## Ga₂IrO₆ in P312, (101̄2) surface
DFT-r2SCAN results
γ_surf: 0.9 J/m^2

## Fe₄Ge₃Hf₄Si₄ in I4/mmm
DFT-r2SCAN results
formation enthalpy: -0.6 eV atom⁻¹

## Cs6InSb3 in P21/m
r2SCAN+rVV10 results
total magnetic moment per atom: 0.0 Bohr magnetons per atom

## Cu₃Ni₄O₇ in P1
r2SCAN+U results
K0: 183 GPa

## scheelite-type O₄PY
DFT-r2SCAN results
atomic volume: 11 Å³ per atom
experiment: O4PY (I41/amd): volume 11.90 Å³/atom (diffraction)

## Ti12Mn12N5 in F-43m
DFT-r2SCAN results
wavenumber of the lowest optical phonon at the Γ point: 127 cm⁻¹
highest Γ-point phonon frequency without LO–TO splitting: 660 cm⁻¹

## AsCoK in P4/nmm
r2SCAN+rVV10 results
crystallographic density Dx: 3.79 g/cm3
energy relative to the most stable decomposition products: 83 meV per atom
cohesion energy: 3.30 eV atom⁻¹
DOS at EF: 0.60 per eV per atom

## GeMn in P6₃/mmc
DFT-r2SCAN results
G: 40 GPa
elastic modulus (E): 105 GPa

## AsCuInO₅ in P2₁/c
r2SCAN+rVV10 results
calculated smallest direct band-gap energy Eg,dir: 1.03 eV

## Ti2Ge2O5 in Pmm2
r2SCAN+U results
formation enthalpy: -2.5 eV atom⁻¹

## AsCuTe in Pnma
DFT-HSE06 results
atomic volume: 25 Å³ per atom

## MnO₆SrW in F4̄3m
r2SCAN+U results
total magnetic moment per atom: 0.0 Bohr magnetons per atom

## BaF₅Tl in P2₁2₁2₁, gap: HSE06, wavelength: 589, thickness: 500
r2SCAN+rVV10 with independent particles and HSE06's gap, at long wavelengths results
zero-frequency IPA refractive index n(0): 1.67
IPA birefringence Δn(0) in the static limit: 0.051

## InMo₂N₃ in Cmcm
DFT-r2SCAN results
crystallographic density Dx: 8.44 g/cm3
energy relative to the most stable decomposition products: 308 meV per atom
cohesion energy: 4.82 eV atom⁻¹
DOS at EF: 0.20 per eV per atom

## B₁₂MgSi₂ in Cmc2₁
DFT-r2SCAN results
total magnetic moment per atom: 0.0 Bohr magnetons per atom

## In in I4₁/amd
DFT-r2SCAN results
atomic volume: 27 Å³ per atom
experiment: In (I4/mmm): volume 25.49 Å³/atom (diffraction)

## AlH₄Li in Pnc2
DFT-r2SCAN results
formation enthalpy: -0.2 eV atom⁻¹
experiment: AlH4Li (P21/c): formation enthalpy -116.3 kJ/mol (298.15 K)

## GaLaO₂ in P2₁/m
DFT-r2SCAN results
atomic volume: 18 Å³ per atom

## CaK₄Te₉Ti₄ in P3m1
DFT-r2SCAN results
calculated VBM–CBM gap: 0.0 eV

## Cu₂₀Fe₂O₁₃ in C2
r2SCAN+U results
atomic volume: 13 Å³ per atom

## FeMnZr in Amm2
DFT-r2SCAN results
crystallographic density Dx: 7.15 g/cm3
energy relative to the most stable decomposition products: 43 meV per atom
cohesion energy: 4.67 eV atom⁻¹
DOS at EF: 0.60 per eV per atom

## B₇Br₃Cl₃CoMnMo₄N₇NiS₇Se in P3
r2SCAN+rVV10 results
formation enthalpy: -1.1 eV atom⁻¹

## N₆Nb₄V in P6̄c2, double counting: fixed, bands: pbesol, kelvin: 300
PBEsol+DMFT at 300 K with a fixed double counting, paramagnetic results
DMFT gap in the paramagnetic phase: 0.0 eV
DFT+DMFT mass enhancement factor: 2.25
γ_DMFT per f.u.: 38.7 mJ/(mol K²)
largest persistent on-site moment along one axis in the paramagnetic DMFT solution: 0.85 Bohr magnetons
largest equal-time local moment ⟨m_z²⟩^(1/2) from dynamical mean-field theory (DMFT): 1.88 Bohr magnetons

## CoSc2VN4 in P-1
r2SCAN+rVV10 results
crystallographic density Dx: 4.85 g/cm3
energy relative to the most stable decomposition products: 79 meV per atom
cohesion energy: 6.11 eV atom⁻¹
DOS at EF: 0.23 per eV per atom